DFT results

Formula & Space group & Case & Method & Remark & Result & expt. \\
\hline
ScAgSe$_2$ & R3m & +1.5% axial strain in the [0001] direction & N12-SX & - & calculated energy band gap 1.6 eV & - \\
La$_4$O & Pm-3m & (110) in-plane biaxial strain of -0.8% & DFT-PBEsol & without LO-TO splitting & highest-frequency Γ mode without LO–TO splitting 299 cm⁻¹ & - \\
IrRh$_3$ & Pm-3m & - & AM05 & - & V/N 14 Å3/atom & - \\
alpha-PbO2-type germanium dioxide & Pbcn & strained +1.8% in shear between [001] and [010] & DFT (LDA) & - & calculated minimum direct energy gap 2.054 eV & unstrained GeO2 (rutile, P42/mnm): band gap 4.68 eV (10 K, optical absorption) \\
CuAlC$_4$N$_4$ & P-43m & - & DFT (r2SCAN) & - & total (electronic + ionic) dielectric constant 3 & - \\
Y$_2$HfTi$_3$Ir$_4$ & C222 & -1.6% axial strain in the [100] direction & DFT (r2SCAN) & - & min. optical phonon freq. at Γ (imag. as negative) 72.41 cm⁻¹ & - \\
KTlI2 & R3m & - & TASK & - & electron effective mass m* 0.54 mₑ & - \\
SrH2PbO2BrCl & Cm & +2% uniaxial strain along [100] & DFT (r2SCAN) & - & length of lattice vector a 11.67 Å; lattice parameter b 4.009 Å; cell length c 7.291 Å; mass density 4.866 g/cc; average nearest-neighbor distance ⟨d$_{NN}$⟩ 1.781 Å; minimum first-shell coordination distance d$_{min}$ of Sr 2.486 Å & - \\
Li2HF & C2/m & - & PET-OMAD-S (machine-learned potential) & - & V/N 8 Å3/atom & - \\
CaAl2O4 & Fd-3m & - & DFT-PBEsol & - & V/N 11 Å3/atom & CaAl2O4 (P21/c): volume 12.76 Å³/atom (diffraction) \\
MgThBr$_6$ & C2/m & - & TASK & - & orientationally averaged effective hole mass (harmonic average) 1.741 mₑ & - \\
SnZn$_3$Se$_3$Te & P3m1 & - & DFT-PBEsol & - & formation energy -0.4 eV per atom & - \\
Ti3N & R-3c & - & DFT-PBEsol & - & elastic stiffness constant C$_{33}$ 290.6 GPa; elastic stiffness constant C$_{44}$ 88.81 GPa; Hill-averaged Poisson ratio 0.281; polycrystalline longitudinal sound velocity 7.598 km s⁻¹; transverse acoustic velocity v$_T$ in polycrystalline form 4.190 km s⁻¹; Debye temperature derived from elastic moduli 584.9 K & - \\
SrPd$_2$In & P6$_3$/mmc & +1% axial strain in the [11-20] direction & DFT (r2SCAN) & - & electronic density of states near the Fermi level (within about 0.2 eV) 0.460 states/eV per atom; strain energy per atom 0.407 meV atom⁻¹; applied uniaxial stress (σ > 0 for tension) 0.745 GPa & - \\
kesterite Cu2ZnSnSe4 & I-4 & -1% biaxial strain in the (001) plane & DFT-PBEsol & - & V/N 22 Å3/atom & unstrained Cu2ZnSnSe4 (I-42m): volume 22.93 Å³/atom (diffraction) \\
hafnium molybdate & P-3m1 & - & DFT-PBEsol & - & orientationally averaged effective hole mass (harmonic average) 4.252 mₑ & - \\
Hf$_3$SSe$_5$ & R3 & - & M11-L & - & electron effective mass m* 0.63 mₑ & - \\
Sn2GeSi5 & Cmm2 & - & MS0 & - & formation energy 0.1 eV per atom & - \\
HfTi$_2$GeO$_8$ & Cmm2 & - & MACE-MPA-0 (machine-learned potential) & - & formation energy -2.9 eV per atom & - \\
CoCuAl$_2$ & P4/mmm & - & DFT (r2SCAN) & - & basal-plane resistivity due to electron-phonon scattering at 300 K 11.61 micro-ohm cm; phonon-limited resistivity along the c axis at 300 K 18.22 micro-ohm cm; electron-phonon coupling strength λ 0.354; electron mean free path at 300 K 8.863 nm & - \\
Ba$_4$Si$_2$Se$_3$S$_5$ & P1 & - & rev-vdW-DF2 & doubtful: it includes the strain energy of another functional's geometry & energy relative to the composition-weighted average of Ba$_2$SiSe$_4$ and Ba$_2$SiS$_4$ in their P21/m forms 17.79 meV atom⁻¹ & - \\
HfTe & I41md & - & LDA+SOC & - & min. optical phonon freq. at Γ (imag. as negative) 97.27 cm⁻¹ & - \\
YSc$_3$Ag$_6$ & Amm2 & - & DFT-PBEsol & - & formation energy -0.3 eV per atom & - \\
La3YSc4Sb4 & I4mm & +3.6% shear strain between [001] and [100] & HISS & - & calculated energy band gap 0.0 eV & - \\